First-principles data

| Compound | Symmetry | System | Theory | Remark | Result | experiment |
|---|---|---|---|---|---|---|
| Cu4Rh2NiAl7 | C2/m | - | PBEsol | without LO-TO splitting | highest zone-center phonon frequency 347 cm⁻¹ | - |
| K2NaLaF6 | P4/mcc | - | HSE06+BSE | doubtful | binding energy of the lowest direct exciton 1.656 eV; energy of the lowest bright exciton 5.109 eV; refractive index at 589 nm with excitons 1.478 | - |
| zircon-type gadolinium vanadate | - | uniaxially strained by -2.4% along [001] | PBEsol+U+SOC | - | calculated band gap 3.28 eV | - |
| Tl2O2ClBr | Pmm2 | - | vdW-DF-C09 | doubtful | hole mass (harmonic mean over directions) 1.868 m_e | - |
| orthorhombic Nb5 Ni1 Pt1 Ti1 | Pmm2, No. 25 | - | r2SCAN | - | longest distance from Pt to its first shell of neighbours 2.881 Å | - |
| Mo2WPt6Cu3 | Cmmm | +2% biaxial strain in the (001) plane | r2SCAN | - | volume 14.5 Å³ per atom | - |
| Bi2TeO6 | Cmce | +1% uniaxial strain along [010] | EV93 | - | calculated smallest direct gap 1.872 eV | - |
| tetragonal Al1 Ga1 Re2 Si2 | I-4m2, No. 119 | - | TASK | - | mean electron effective mass 0.49 electron masses | - |
| orthorhombic Ba2 Nb1 O6 Sc1 | Amm2, No. 38 | -3% biaxial strain parallel to (010) | HSE06 | - | calculated smallest direct gap 2.367 eV | - |
| H3Se2 | P1 | - | r²SCAN+D3(BJ) | without LO-TO splitting | highest zone-center phonon frequency 2406 cm⁻¹ | - |
| hexagonal Pd₂Si (palladium silicide) | P-62m, No. 189 | uniaxially strained by +0.75% along [11-20] | r2SCAN | - | lattice constant a 6.475 Å; lattice constant c 3.483 Å; density 9.447 g/cm³; mean distance to the nearest neighbour 2.463 Å; shortest distance from Pd to its first shell of neighbours 2.413 Å; longest distance from Pd to its first shell of neighbours 2.851 Å | unstrained Pd2Si (Fe2P type, P-62m): a = 6.496, c = 3.433 Å; unstrained Pd2Si (hexagonal, large cell, P-62m): density = 9.46 g/cm³ |
| triclinic C₁₄H₄S₁₂ | P-1, No. 2 | - | HSE06+D3 | - | longest distance from H to its first shell of neighbours 1.084 Å | - |
| monoclinic K2 Mg1 Se3 Si1 Te1 | Cm, No. 8 | - | HSE06 | doubtful: it includes the strain energy of another functional's geometry | formation energy -1.05 eV per atom | - |
| tetragonal Mo1 Nb6 Ru1 | I4/mmm, No. 139 | - | PET-OMAD-S (machine-learned potential) | - | volume 16.7 Å³ per atom | - |
| monoclinic Se3 Ta2 | P2₁/m, No. 11 | +1.5% uniaxial deformation along [100], cell otherwise fixed | TPSS | - | calculated band gap 0.00 eV | - |
| monoclinic LaScO₃ (lanthanum scandate) | P2/c, No. 13 | - | PBEsol | - | mean distance from the Sc site to its 6 nearest neighbours 2.157 Å | - |
| Rh2Ni7 | Fmmm | - | r2SCAN | - | longitudinal speed of sound in a polycrystal 6.081 km/s; transverse speed of sound in a polycrystal 3.299 km/s; elastic Debye temperature 486.8 K | - |
| Ni4CuIn5 | P3m1 | - | r2SCAN | - | density of states within about 0.2 eV of the Fermi level 0.557 states/eV per atom | - |
| MgCdZn4Se6 | P3m1 | - | PBEsol | - | volume 23.9 Å³ per atom | - |
| HfNi6Ge6 | P6/mmm | -1.5% biaxial strain in the (0001) plane | PBEsol+SOC | - | density of states within about 0.4 eV of the Fermi level 0.590 states/eV per atom | - |
| tetragonal Cd4 Hg1 Se5 | I-4, No. 82 | - | PBEsol | - | density 6.113 g/cm³; mean distance to the nearest neighbour 2.639 Å; lattice constant a 9.647 Å; lattice constant c 6.101 Å; mean distance from the Hg site to its 4 nearest neighbours 2.659 Å | - |
| TiTaO4 | I-4m2 | - | LAK | - | net magnetic moment 0.14 μB per atom | - |
| orthorhombic Br3 Cl1 I2 Rb2 W1 | Fmm2, No. 42 | uniaxially strained by +1% along [100] | PET-OMAD-S (machine-learned potential) | - | volume 33.1 Å³ per atom | - |
| rhombohedral Mo3 S4 | R-3, No. 148 | - | MACE-MPA-0 (machine-learned potential) | - | volume 19.5 Å³ per atom | volume = 18.99 Å³/atom (diffraction) |